C10H4I2O3 (P-1): calculated and measured properties

Volume. In the lab it is 13.62 Å³/atom (100 K, diffraction). Calculations give 13.17 Å³/atom with r2SCAN+rVV10.